First-principles data

Q: What does r²SCAN+rVV10 give for beta-manganese dioxide (space group #136)?
A: The largest atomic moment is 2.38 μB, the magnetisation is 0.00 T and the lead of parallel spins over the best other order is -61.3 meV per magnetic atom.
In experiments on it, the ordered moment is 2.34 μB (rutile, for Mn, neutron scattering).

Q: What does DFT (r2SCAN) give for EuNiIn2 (space group #63)?
A: The largest atomic moment is 6.78 μB, the magnetisation is 0.93 T, the size of the spin polarisation at Fermi level is 47 % and the lead of parallel spins over the best other order is 15 meV per magnetic atom.

Q: What does r²SCAN+U give for CaMnPd2O6 (space group #12)?
A: The largest atomic moment is 4.08 μB, the magnetisation is 0.00 T, the size of the spin polarisation at Fermi level is 0.0 % and the lead of parallel spins over the best other order is -5 meV per magnetic atom.

Q: What does DFT (r2SCAN) give for Fe4O5 (space group #63)?
A: The largest atomic moment is 3.65 μB, the magnetisation is 0.01 T, the size of the spin polarisation at Fermi level is 0.0 % and the lead of parallel spins over the best other order is -81 meV per magnetic atom.

Q: What does hybrid DFT (HSE06) give for KSrTiOsO6 (space group Fddd)?
A: The largest atomic moment is 1.31 μB, the magnetisation is 0.00 T and the lead of parallel spins over the best other order is -132 meV per magnetic atom.

Task: estimate the DFT (r2SCAN) result for Mn2Pt5Zn (space group #123).
Answer: largest atomic moment 3.97 μB, magnetisation 0.00 T, size of the spin polarisation at Fermi level 0.0 % and lead of parallel spins over the best other order -220 meV per magnetic atom

Q: What does r²SCAN+U give for Mn3Ti3O8 (space group #44)?
A: The largest atomic moment is 4.17 μB, the magnetisation is 0.00 T and the lead of parallel spins over the best other order is -37.4 meV per magnetic atom.

Q: What does r²SCAN+U give for Li2CrMoO4 (space group #166)?
A: The largest atomic moment is 2.44 μB, the magnetisation is 0.00 T and the lead of parallel spins over the best other order is -208 meV per magnetic atom.

Task: estimate the DFT (PBE) result for Ti3Fe9Si4 (space group #221).
Answer: largest atomic moment 2.63 μB, magnetisation 0.26 T, size of the spin polarisation at Fermi level 98 % and lead of parallel spins over the best other order 117 meV per magnetic atom

Q: What does r²SCAN+U give for Ca2AgFeO6 (space group #14)?
A: The largest atomic moment is 3.55 μB, the magnetisation is 0.00 T and the lead of parallel spins over the best other order is -160 meV per magnetic atom.

Q: What does DFT (r2SCAN) give for TlSr2CoO5 (space group #123) (remark: the magnetic order is undecided)?
A: The largest atomic moment is 2.44 μB, the magnetisation is 0.28 T, the size of the spin polarisation at Fermi level is 73 % and the lead of parallel spins over the best other order is 1 meV per magnetic atom.

Task: estimate the DFT (r2SCAN) result for NaEuPO4 (space group C2/m) (remark: the magnetic order is undecided).
Answer: largest atomic moment 6.73 μB, magnetisation 0.88 T and lead of parallel spins over the best other order 0.0 meV per magnetic atom

Q: What does r²SCAN+U give for RaFeF5 (space group P21)?
A: The largest atomic moment is 4.04 μB, the magnetisation is 0.00 T and the lead of parallel spins over the best other order is -28 meV per magnetic atom.

Q: What does r²SCAN+rVV10 give for 9R-barium manganite (space group #166)?
A: The largest atomic moment is 2.41 μB, the magnetisation is 0.00 T and the lead of parallel spins over the best other order is -104 meV per magnetic atom.
In experiments on BaMnO3 (hexagonal, P63/mmc), the ordered moment is 3 μB (for Mn, 1.8 K).

Q: What does r²SCAN+rVV10 give for CmWO3N (space group #1)?
A: The largest atomic moment is 6.44 μB, the magnetisation is 0.00 T and the lead of parallel spins over the best other order is -8 meV per magnetic atom.

Q: What does r²SCAN+U+rVV10 give for LiVMoCl6 (space group P312)?
A: The largest atomic moment is 2.38 μB and the magnetisation is 0.00 T.